formula & symmetry & theory & volume [Å³ per atom] & measured \\
\hline
6H-CSi & P6₃mc & PBE & 10.5 & volume = 10.36 Å³/atom (6-layer polytype, diffraction) \\
Cd₃PbS₄ & Cmmm & PBEsol & 21.1 & - \\